Simulation summary

[HSE] Mg3HfTa6O20 (space group Cmmm): computed direct gap Eg^dir = 4.58 eV, ρ = 7.97 g/cm3, energy above the convex hull of competing phases = 17 meV atom⁻¹
[HSE] BaSr2As2S6 (space group Cc): computed direct gap Eg^dir = 3.05 eV
[HSE] ZnInGa2As3Te (space group Pc, no. 7): computed direct gap Eg^dir = 1.17 eV, computed band gap in the presence of spin-orbit coupling = 1.00 eV
[HSE] CaMg2B30C6N24 (space group P-3, no. 147): computed direct gap Eg^dir = 1.92 eV
[HSE] KTaN2 (space group I-42d, no. 122): computed direct gap Eg^dir = 3.68 eV [lab value: KTaN2 (Pbca): band gap = 2.5 eV (powder, diffuse reflectance)]
[r2SCANh] Ag3AsS4 (space group Pmn2_1, no. 31): computed direct gap Eg^dir = 1.56 eV, ρ = 4.83 g/cm3, energy above the convex hull of competing phases = -7 meV atom⁻¹
[r²SCAN] NaSr2LuHfO6 (space group Cc): computed direct gap Eg^dir = 4.09 eV
[HSE] WMoTeSe3 (space group Pm): computed direct gap Eg^dir = 1.08 eV, computed band gap in the presence of spin-orbit coupling = 0.74 eV, ρ = 7.39 g/cm3, energy above the convex hull of competing phases = 23 meV atom⁻¹